Computed values

Experimentally, Ba1 Hg1 O2 (P6322) has a volume of 20.59 Å³/atom (diffraction). Calculations on Ba1 Hg1 O2 (No. 162) with r2SCANh yield a mean atomic volume of 21 Å3/atom. Calculations on C2 Cl5 N1 (No. 11) with r2SCAN+D4 yield a formation enthalpy of -0.1 eV atom⁻¹. With r2SCAN, we obtain for Ba1 Cu1 Fe1 S3 (No. 12) a maximum atomic magnetic moment μ_max of 3.27 Bohr magnetons, a magnetisation μ_0M of 0.00 T and an energy of the lowest non-ferromagnetic order relative to the ferromagnetic state of -242 meV per magnetic atom. Experimentally, CaCO3 (R-3c) has a cohesive energy of 2850 kJ/mol (standard enthalpy of atomization). Experimentally, CaCO3 (calcite, R-3c) has a density of 2.71 g/cm³ (298 K). Calculations on calcium carbonate (CaCO3) (No. 15) with r2SCAN yield a theoretical density of 2.68 g/cc and a cohesive energy (E_coh) of 6.06 eV atom⁻¹. With r2SCAN, we obtain for Co1 Pt2 Rh2 (No. 123) a formation enthalpy of -0.1 eV atom⁻¹. Calculations on GaSbO3 (R-3) with r2SCAN+rVV10 yield a mean atomic volume of 15 Å3/atom. Calculations on LiCu5Si2 (P4/mmm) with PBEsol yield a net spin moment of 0.0 μ_B/atom. Calculations on Ge3 La5 (No. 12) (no spin) with r2SCAN+rVV10 yield a formation enthalpy of -0.8 eV atom⁻¹. With LAK, we obtain for CaSiP (Pnma) a mean atomic volume of 23 Å3/atom. In experiments on FeSbO4 (rutile, P42/mnm), the density is 6 g/cm³ (powder). Calculations on FeSbO4 (I41md) with PBE0 yield a calculated smallest direct band-gap energy E_g,dir of 3.88 eV and a theoretical density of 6.09 g/cc. With PBEsol+DMFT at 600 K with a fixed double counting, we obtain for Co3VSe4 (P-43m) (double counting: fixed, kelvin: 600) a magnetic-ion contribution to the states at the poorer edge of the DMFT gap (0 if there is no gap or a wide band sets it) of 0.0 % and a DMFT average long-lived local moment per Co atom of 1.7 Bohr magnetons. With a learned potential, we obtain for LiVN2 (Pna21) an energy above this phase of the lowest-lying other polymorph found by crystal structure prediction (both optimised with a machine-learned force field) of -51 meV per atom. Calculations on Li3 Mn2 O12 P3 (No. 33) with r2SCAN+U yield a mean atomic volume of 11 Å3/atom. Calculations on gadolinium(II) chloride (GdCl2) (No. 160) with HSE06+D3 yield a calculated band gap of 1.2 eV. Calculations on Cr1 K1 O3 Zn1 (No. 160) (start: r²SCAN) with DFT (r2SCAN) yield a starting DFT (r2SCAN) gap for G0W0 of 2.52 eV. When B2O3 (P3121) is measured, the volume is 9.05 Å³/atom (diffraction). Calculations on B2O3 (P41212) with HSE06 yield a mean atomic volume of 13 Å3/atom. With r2SCAN+rVV10, we obtain for HgBO2 (C2/c) a mean atomic volume of 15 Å3/atom. With r2SCAN+rVV10, we obtain for sodium gadolinium tetrafluoride (NaGdF4) (No. 143) a net spin moment of 0.4 μ_B/atom. With r2SCAN, we obtain for MoFeP2 (P63/mmc) (no spin) a formation enthalpy of -0.5 eV atom⁻¹. With r2SCAN+U fit to orders, mean field, we obtain for AlCrO3 (R32) (transition: Néel) a mean-field Néel temperature T_N from energy mapping of 168 K. With r2SCAN, we obtain for Be2 Si2 Y1 (No. 139) a mean atomic volume of 15 Å3/atom. With HSE06, we obtain for dysprosium triiodide (DyI3) (No. 12) (remark: 4f levels left out) a calculated smallest direct band-gap energy E_g,dir of 3.49 eV. With r2SCAN+rVV10, we obtain for Au1 Sb1 Te1 (No. 15) a net spin moment of 0.0 μ_B/atom. Calculations on Al2 H3 Rb2 (No. 12) with r2SCAN yield a mean atomic volume of 25 Å3/atom. With r2SCAN+rVV10, we obtain for As4 Cd2 Ge1 Si1 (No. 82) (gap: HSE06, wavelength: 827, thickness: 500) a calculated Kane energy E_P of the lowest direct interband transition of 4.67 eV. With PBE, we obtain for LiAgCrO4 (I-4) a mean atomic volume of 15 Å3/atom. With r2SCAN, we obtain for Co3 Ge2 Mn1 (No. 71) a mean atomic volume of 12 Å3/atom. With r2SCAN, we obtain for B2 C1 Pd2 Sr1 (No. 139) a theoretical density of 6.89 g/cc, a formation energy ΔE_cp relative to the most competing phases of 43 meV per atom, a cohesive energy (E_coh) of 5.43 eV atom⁻¹ and a DOS at the Fermi level of 0.25 per eV per atom. With r2SCAN+D4, we obtain for nitrate radical (NO3) (No. 67) a net spin moment of 0.0 μ_B/atom. With PBE, we obtain for Nd3Au3Bi4 (I-43d) a formation enthalpy of -0.7 eV atom⁻¹. Calculations on SrHg5In (I-4m2) with r2SCAN yield a theoretical density of 10.88 g/cc, a cohesive energy (E_coh) of 1.17 eV atom⁻¹ and a DOS at the Fermi level of 0.39 per eV per atom. With r2SCAN+rVV10, we obtain for Br1 Ca2 Cl3 (No. 224) a net spin moment of 0.0 μ_B/atom.